First-principles data

According to PBE, CsLiSO4 [P63] has a volume per atom of 17.0 Å^3/atom. When CsLiSO4 (Pnma) is measured, the volume is 16.25 Å³/atom (diffraction). According to GFN1-xTB (tight binding), SiSn [Cm, #8] has a volume per atom of 18.6 Å^3/atom.